{"formula": "AuIn", "sg": "No. 141", "xc": "DFT-LDA", "V/N [Å^3/atom]": 19.2}
{"formula": "eta-AuSn4", "sg": "No. 68", "case": "[001] axis strained uniaxially by +1.6%", "xc": "r2SCAN meta-GGA", "V/N [Å^3/atom]": 25.7, "experimental value": "unstrained AuSn4 (Aea2): volume 24.84 Å³/atom (diffraction)"}
{"formula": "MgZn2S3", "sg": "No. 156", "case": "(0001) in-plane biaxial strain of -0.5%", "xc": "optPBE-vdW", "V/N [Å^3/atom]": 21.2}
{"formula": "SrZrSi2O7", "sg": "No. 5", "xc": "SevenNet-l3i5 (machine-learned potential)", "V/N [Å^3/atom]": 13.4, "experimental value": "SrZrSi2O7 (P21/c): volume 13.28 Å³/atom (295 K, diffraction)"}
{"formula": "Sb2Se2Te", "sg": "No. 166", "case": "[0001] axis strained uniaxially by -2%", "xc": "rev-vdW-DF2", "V/N [Å^3/atom]": 28.6, "experimental value": "unstrained Sb2Se2Te (R3m): volume 28.79 Å³/atom (diffraction)"}
{"formula": "LiSrP", "sg": "No. 187", "xc": "DFT-LDA", "V/N [Å^3/atom]": 21.1}
{"formula": "AgLa", "sg": "No. 221", "xc": "HSE03", "V/N [Å^3/atom]": 28.3, "experimental value": "volume 26.58 Å³/atom (diffraction)"}
{"formula": "RbK2InCl4", "sg": "No. 10", "case": "(001) in-plane biaxial strain of -1.5%", "xc": "DFT-LDA", "V/N [Å^3/atom]": 29.4}
{"formula": "TaVCu6Zn4", "sg": "No. 139", "case": "pressure: 10 GPa", "xc": "SOGGA", "V/N [Å^3/atom]": 11.9}
{"formula": "In2N", "sg": "No. 166", "xc": "HSE06 hybrid DFT", "V/N [Å^3/atom]": 17.2}
{"formula": "BaPt3Ag2", "sg": "No. 191", "xc": "r2SCAN meta-GGA", "V/N [Å^3/atom]": 20.2}
{"formula": "CdSnTeO6", "sg": "P312", "xc": "MACE-MPA-0 (machine-learned potential)", "V/N [Å^3/atom]": 13.5}
{"formula": "Na3MoO3F3", "sg": "No. 146", "xc": "r2SCAN meta-GGA", "V/N [Å^3/atom]": 13.1, "experimental value": "volume 13.31 Å³/atom (diffraction)"}
{"formula": "MgMn3STe3", "sg": "No. 38", "xc": "HSE06 hybrid DFT", "remark": "not the ground state", "V/N [Å^3/atom]": 30.2}
{"formula": "Ag4Au2TaNbS8", "sg": "No. 115", "case": "(001) in-plane biaxial strain of -2%", "xc": "r2SCAN meta-GGA", "V/N [Å^3/atom]": 26.4}
{"formula": "ZnTe", "sg": "No. 216", "case": "[111] axis strained uniaxially by +1.6%", "xc": "DFT-LDA", "V/N [Å^3/atom]": 27.9, "experimental value": "unstrained ZnTe (F-43m): volume 28.22 Å³/atom (diffraction)"}